DFT results

Crystal, Space group, System, Method, Remark, Result, measured
ZnMgO2, No. 160, (0001) plane strained biaxially by -1.5%, DFT (PBE), -, theoretical minimum direct band gap 1.646 eV, "ZnMgO2 (alloy, P63mc): band gap 4.5 eV (film)"
Zn2Mg2SeTe3, No. 42, uniaxial strain ∥ [100]: -1.5%, GLLB-SC, -, theoretical minimum direct band gap 2.591 eV, -
HfGeTe4, Cmc21, -, DFT (LDA), -, formation energy -0.46 eV per atom, -
Cd2SeTe, No. 123, 1.5 GPa, DFT (r2SCAN), -, "near-Fermi-level density of states (DOS, window half-width ≈ 0.2 eV) 0.269 states/eV per atom; average vF 4.244 10⁵ m/s", -
Sn2ZrS3Se3, No. 8, -, r2SCAN+rVV10, -, lattice parameter a 19.57 angstrom; lattice constant b 3.741 angstrom; unit cell dimension c 6.115 angstrom; crystal density 4.910 g/cm^3; average nearest-neighbor distance 2.604 angstrom; β (conventional cell) 91.17 degrees, -
LuLaGeI2, -, atomically thin sheet, MS2, doubtful, ionization potential 4.60 eV, -
Nb2TaBaO6, No. 8, -, DFT (PBEsol), -, formation energy -2.35 eV per atom, -
PdCoMn2, No. 123, -, TPSS, -, formation energy -0.11 eV per atom, -
rock-salt HfN, Fm-3m, -, DFT (PBE), -, bulk modulus K 270 GPa, bulk modulus 306 GPa (rock salt)
HfO2, P42/nmc, -1% biaxial strain in the (001) plane, DFT (PBEsol), doubtful, energy relative to the unstrained structure 4.503 meV per atom, -
Mg2ZnO3, I4/mmm, -1.6% biaxial strain in the (001) plane, DFT (PBEsol), without LO-TO splitting, highest-frequency Γ mode without LO–TO splitting 552 cm⁻¹, -
Nb2CoAlS2, Pm, -, DFT (PBEsol), -, "near-Fermi-level density of states (DOS, window half-width ≈ 0.2 eV) 0.370 states/eV per atom", -